DFT results

Q: What does DD-PBE0 give for AlNbO4 (No. 216)?
A: The calculated E_g^dir is 9.169 eV.

Q: What does HSE06+D3(BJ) give for HfPt3S8 (No. 164) (+3% biaxial strain in the (0001) plane, other dimensions held)?
A: The calculated E_g^dir is 1.597 eV, the strain energy per atom is 27.11 meV atom⁻¹ and the ⟨σ_∥⟩ (tension positive) is 7.535 GPa.

Q: What does DD-RSH-CAM+SOC give for Ag2O3 (Fdd2) (+1.5% uniaxial strain along [001])?
A: The calculated E_g^dir is 2.524 eV.

Q: What does B3LYP give for rutile GeO2 (P42/mnm) (+1% uniaxial strain along [110])?
A: The calculated E_g^dir is 3.899 eV.
Experimentally, unstrained GeO2 (rutile, P42/mnm) has a band gap of 4.68 eV (10 K, optical absorption).

Q: What does r²SCAN give for MgCdZnO3 (No. 156) (-1.5% biaxial strain in the (0001) plane, other dimensions held)?
A: The calculated E_g^dir is 0.992 eV.

Task: estimate the r2SCANh result for CsAgTe (No. 187).
Answer: calculated E_g^dir 1.503 eV

Q: What does HSE06 give for Cs2SnCl2I2 (No. 139) (+0.8% biaxial strain in the (100) plane)?
A: The calculated E_g^dir is 2.181 eV, the strain energy per atom is 0.497 meV atom⁻¹ and the ⟨σ_∥⟩ (tension positive) is 0.220 GPa.
Measurements on unstrained Cs2SnCl2I2 (I4/mmm) find a band gap of 2.62 eV.

Task: estimate the LC-ωPBE+SOC result for BaSrAgBi (F-43m) (at 6 GPa).
Answer: calculated E_g^dir 3.786 eV

Task: estimate the TM result for ZrGeO4 (No. 12).
Answer: calculated E_g^dir 4.229 eV

Task: estimate the PBEsol0 result for HfCl4 (I-42m) (on the lattice of TiCl4).
Answer: calculated E_g^dir 7.156 eV

Task: estimate the r²SCAN result for CsRbK2Cd4As4 (C2/m) (+1.2% uniaxial strain along [001]) (remark: doubtful: the gap is so narrow that the bands may be crossed or inverted).
Answer: calculated E_g^dir 0.122 eV

Task: estimate the RS-DDH result for Zn2PBr (No. 122).
Answer: calculated E_g^dir 3.049 eV

Task: estimate the r2SCAN+D3(BJ)-ATM result for Si2N2O (Cmc21) (-1.6% biaxial strain in the (100) plane).
Answer: calculated E_g^dir 5.861 eV

Task: estimate the PBE0 result for wurtzite MgSe (P63mc).
Answer: calculated E_g^dir 4.283 eV
When MgSe (zincblende, F-43m) is measured, the band gap is 4.0 eV.

Task: estimate the vdW-DF2 result for chalcopyrite ZnSiP2 (I-42d).
Answer: calculated E_g^dir 1.701 eV
In experiments on it, the smallest direct gap is 3.03 eV (80 K, thermoreflection).

Q: What does CAM-B3LYP+SOC give for Ge5S2Se3 (No. 139) (remark: doubtful: this method may have relaxed the cell to another structure than the given one)?
A: The calculated E_g^dir is 2.995 eV.

Q: What does HSE06 give for YAgGe2S4 (P2/m)?
A: The calculated E_g^dir is 1.584 eV and the hole effective mass m_h* harmonically averaged over directions is 0.265 m0.

Q: What does DD-RSH-CAM give for antifluorite Ca2Sn (+2% uniaxial strain along [001])?
A: The calculated E_g^dir is 1.073 eV.
In experiments on unstrained Ca2Sn (PbCl2 type, Pnma), the band gap is 0.9 eV.

Q: What does LDA give for ZrPbO4 (I-4m2)?
A: The calculated E_g^dir is 1.840 eV.

Task: estimate the PBEsol result for MgBeSe2 (No. 8).
Answer: calculated E_g^dir 2.770 eV

Task: estimate the LC-ωPBE result for NaBeP (No. 129).
Answer: calculated E_g^dir 6.829 eV

Q: What does HSE06 give for SrCdO2 (No. 62) (on the lattice of SrZnO2)?
A: The calculated E_g^dir is 2.345 eV.

Task: estimate the mTASK result for BaSr2As2 (No. 164).
Answer: calculated E_g^dir 2.994 eV

Task: estimate the SCAN+rVV10 result for Cu2GeSe3 (No. 9) (remark: doubtful: the gap is so narrow that the bands may be crossed or inverted).
Answer: calculated E_g^dir 0.115 eV
When it is measured, the band gap is 0.81 eV (300 K, optical absorption edge).

Q: What does HLE17 give for CaAgPO4 (No. 82)?
A: The calculated E_g^dir is 4.724 eV.

Task: estimate the HSE06 result for Ag2NaAsSe4 (No. 82).
Answer: calculated E_g^dir 1.358 eV

Task: estimate the HSE06 result for FrLaO2 (P63/mmc).
Answer: calculated E_g^dir 4.132 eV

Task: estimate the r²SCAN result for Al3BN4 (No. 215) (+1% biaxial strain in the (110) plane).
Answer: calculated E_g^dir 3.835 eV

Task: estimate the r²SCAN result for In3Al2GaSb6 (P31m) (-0.75% biaxial strain in the (0001) plane).
Answer: calculated E_g^dir 0.536 eV

Task: estimate the r2SCAN+D3(BJ) result for In2Ga2Se3Te (No. 8).
Answer: calculated E_g^dir 0.880 eV

Task: estimate the PBE0 result for HgPb4S5 (R-3m).
Answer: calculated E_g^dir 1.572 eV

Q: What does MS0 give for AgYTe2 (No. 160)?
A: The calculated E_g^dir is 0.778 eV.